DFT results

1. SnSi11 in Cm, at 6 GPa: r²SCAN lattice parameter a 10.63 Å, unit-cell parameter b 3.804 Å, length of lattice vector c 12.73 Å, density 2.759 g cm⁻³, average nearest-neighbor distance 2.307 Å, shortest Sn–X distance (X in the first shell) 2.476 Å
2. Ti$_6$BSi$_2$ in P-62m, hexagonal, +4.5% shear strain between [1-100] and [0001]: AM05 DOS at E$_F$ 0.620 states/eV per atom
3. Ga2AlBAs4 in Pm, +1.5% uniaxial strain along [100]: MACE-MPA-0 (machine-learned potential) E(ε) − E(0) 1.117 meV/atom, longitudinal stress in uniaxial tension (+) or compression (−) 1.141 GPa
4. WHfSi$_2$ in P-6m2, hexagonal: PBE incompressibility 157 GPa
5. SnSi5Ge6 in C2, +1% biaxial strain in the (010) plane: GFN1-xTB (tight binding) electron effective mass m* 0.36 m₀
6. Al7GaP4As4 in Pmm2: GFN1-xTB (tight binding) volume 21.6 Å³ per atom
7. Ge$_4$SSe$_2$Te in Cm, monoclinic: rev-vdW-DF2 density 5.233 g cm⁻³, average nearest-neighbor distance 2.541 Å, lattice parameter a 8.948 Å, unit-cell parameter b 7.826 Å, length of lattice vector c 11.89 Å, conventional-cell β 112.1 °
8. MnZnO$_3$ in R32, rhombohedral, +3% biaxial strain in the (0001) plane: PBEsol strain perpendicular to the (0001) plane -2.790 %
9. α-Si3N4 in P31c, +5.4% shear strain between [0001] and [1-100]: GFN1-xTB (tight binding) (remark: doubtful) hole conductivity effective mass (directional harmonic mean) 2.538 m₀
10. MgCdSn$_2$O$_4$ in P4mm, tetragonal: LDA hole conductivity effective mass (directional harmonic mean) 0.654 m₀
11. GeSiO$_4$ in C222$_1$, orthorhombic, +0.5% biaxial strain in the (010) plane: MACE-MPA-0 (machine-learned potential) lowest optical phonon frequency at Γ (imaginary shown as negative) 45.34 1/cm
12. L21 VFe$_2$Al: HSEsol calculated energy band gap 1.16 eV
13. In$_2$SeS in P-6m2, hexagonal, +1.5% biaxial strain in the (0001) plane: r²SCAN+D4 (remark: doubtful: it includes the strain energy of another functional's geometry) E(ε) − E(0) 3.820 meV/atom
14. spinel CdY$_2$Se$_4$, +2.25% shear strain between [110] and [001]: r²SCAN electron effective mass m* 0.20 m₀
15. alpha-gallium nitride: PBE (remark: without LO-TO splitting) ω$_{max}$(Γ) 659 1/cm; vs expt.: highest zone-centre phonon 692 cm⁻¹ (300 K, inelastic x-ray scattering)
16. TiMoAl$_6$ in C2/m, monoclinic: PET-OMat-S (machine-learned potential) (remark: without LO-TO splitting) ω$_{max}$(Γ) 365 1/cm
17. BaPbHf2O6 in Pmm2: r²SCAN electron effective mass m* 0.90 m₀
18. SmPtGa$_3$ in I-4m2, tetragonal: PBE net spin moment 1.16 μ_B/atom
19. AuIn$_2$Sn$_2$ in Aea2, orthorhombic, +1.5% biaxial strain in the (001) plane: PBEsol (remark: doubtful) near-Fermi-level density of states (DOS, window half-width ≈ 0.2 eV) 0.453 states/eV per atom, E(ε) − E(0) 1.757 meV/atom
20. MnAl4 in Im-3m: LDA net spin moment 0.00 μ_B/atom
21. SiGe in P3m1, trigonal: SCAN volume 21.3 Å³ per atom
22. Pb$_5$S$_3$Te$_2$ in R-3m, rhombohedral, +1.6% biaxial strain in the (0001) plane, other dimensions held: PBE (remark: doubtful) hole conductivity effective mass (directional harmonic mean) 0.152 m₀
23. LaIrGe$_3$ in I4mm, tetragonal: PBEsol volume 19.6 Å³ per atom
24. β-copper gallium oxide: MACE-MPA-0 (machine-learned potential) E$_{form}$ -1.32 eV atom⁻¹
25. gamma-TiCu in P4/nmm, tetragonal: PW91 near-Fermi-level density of states (DOS, window half-width ≈ 0.2 eV) 0.598 states/eV per atom, average Fermi velocity 3.831 10⁵ m/s
26. TaW3S8 in Pmm2, at 4 GPa: r²SCAN+D3(BJ) volume 17.2 Å³ per atom
27. PdGe in P63/mmc: vdW-DF-C09 (remark: doubtful: it relaxed to a cell whose proportions differ from the given one's by over 8%) volume 16.9 Å³ per atom; vs expt.: PdGe (Pnma): volume 15.75 Å³/atom (diffraction)
28. GeSi$_2$N$_4$ in P2$_1$/m, monoclinic, +1% biaxial strain in the (001) plane: GFN1-xTB (tight binding) electron effective mass m* 1.11 m₀
29. monoclinic ZrO2 in P21/c, +3% biaxial strain in the (001) plane: PBE0@PBE calculated energy band gap 6.14 eV; vs expt.: unstrained ZrO2 (P21/c): band gap 5.5 eV
30. GeSi4 in R-3m: PBEsol hole conductivity effective mass (directional harmonic mean) 0.189 m₀
31. SbB$_7$P$_8$ in P-6m2, hexagonal: PBE+D3(BJ) density 2.896 g cm⁻³, average nearest-neighbor distance 1.897 Å, lattice parameter a 6.664 Å, length of lattice vector c 6.639 Å, average Sb-site bond length (3 nearest neighbors) 2.274 Å
32. SrCd2As2 in P-3m1: GW (G₀W₀@PBE) calculated minimum vertical band gap 0.725 eV